ordered TiNCl0.5Br0.5 (R3m)
functional: PBE+D3(BJ)
cell parameter a: 3.397 Å
cell parameter along the c axis: 27.56 Å
mass density: 4.324 g/cm3
average nearest-neighbor distance ⟨d_NN⟩: 2.227 Å
average layer-to-layer distance: 9.187 Å

V3B4 (Immm)
functional: PBEsol
cell parameter a: 2.965 Å
cell length b: 3.015 Å
cell parameter along the c axis: 13.14 Å
mass density: 5.541 g/cm3
average nearest-neighbor distance ⟨d_NN⟩: 1.949 Å
shortest interatomic distance: 1.725 Å
experiment: a = 2.982, b = 3.06, c = 13.225 Å (295 K, diffraction, on the paper's own axes), density = 5.5 g/cm³ (specific gravity)

ordered Sn1.5Ge1.5N4 (Imm2), Ga atom occupying a Ge lattice site (4-fold site), substitution level 1/6
functional: PBEsol
cell parameter a: 6.123 Å
cell length b: 6.163 Å
cell parameter along the c axis: 8.662 Å
mean dopant-site bond length (CN = 4): 2.017 Å
relative change in volume per atom: 0.544 %

ordered AlSe0.5S0.5 (P-6m2), P atom occupying a Se lattice site, -2.25% (0001) epitaxial strain, dopant fraction 1/8
functional: PBE+D3(BJ)
cell parameter a: 3.555 Å
cell parameter along the c axis: 16.01 Å
mean dopant-site bond length (CN = 3): 2.318 Å
relative change in volume per atom: -1.365 %

Co (Fm-3m), substitutional Ge, substitution level 1/27
functional: PBE
cell parameter a: 3.525 Å
mean dopant-site bond length (CN = 12): 2.538 Å
relative change in volume per atom: 0.577 %

Al2CS (P3m1), Si atom occupying an Al lattice site (4-fold site), substitution level 1/18
functional: PBEsol
cell parameter a: 3.430 Å
cell parameter along the c axis: 6.021 Å
avg. dopant–NN distance: 1.793 Å
relative change in volume per atom: -0.465 %

TiW3Al2C2 (P3m1)
functional: PBEsol
cell parameter a: 2.988 Å
cell parameter along the c axis: 13.54 Å

GeSi3 (C2/m), P substituting for Ge, 12.5% P
functional: LDA
cell parameter a: 12.76 Å
cell length b: 3.851 Å
cell parameter along the c axis: 6.651 Å
mean dopant-site bond length (CN = 4): 2.342 Å
relative change in volume per atom: -1.069 %

ordered Ge1.5Si1.5N4 (Cc), Al atom occupying a Ge lattice site (site 3 of 3), substitution level 1/6
functional: PBE
cell parameter a: 8.066 Å
cell length b: 14.07 Å
cell parameter along the c axis: 5.794 Å
mean dopant-site bond length (CN = 4): 1.860 Å
relative change in volume per atom: 0.250 %

BeHgZn2Te4 (Pmm2), Br substituting for Te (next to 2 Be and 2 Hg), 1 in 16
functional: PBEsol
cell parameter a: 4.245 Å
cell length b: 4.243 Å
cell parameter along the c axis: 12.48 Å
mean dopant-site bond length (CN = 4): 2.741 Å
relative change in volume per atom: 0.648 %

ordered Si0.5Ge0.375Sn0.125 (P3m1), B atom occupying a Si lattice site (next to 4 Si), substitution level 1/16
functional: PBEsol
cell parameter a: 3.941 Å
cell parameter along the c axis: 13.11 Å
mean dopant-site bond length (CN = 4): 2.128 Å
relative change in volume per atom: -2.924 %

SiPBr (Ima2)
functional: PBE+D3(BJ)
cell parameter a: 5.747 Å
cell length b: 4.907 Å
cell parameter along the c axis: 11.21 Å